DFT results

## hcp palladium
DFT-PBE results
cell volume per atom: 15 Å^3/atom
expt.: Pd (Fm-3m): volume = 14.75 Å³/atom (diffraction)

## hcp Co [P63/mmc]
PET-OMat-S (machine-learned potential) results
cell volume per atom: 11 Å^3/atom
expt.: volume = 11.07 Å³/atom (diffraction)

## Ga1 In1 S3 [R32]
DFT-PBEsol results
cell volume per atom: 20 Å^3/atom

## Y2O3 [P-421c], +0.8% biaxial strain in the (110) plane
DFT-PBEsol results
cell volume per atom: 18 Å^3/atom
expt.: unstrained Y2O3 (Ia-3): volume = 15.07 Å³/atom (298 K, diffraction)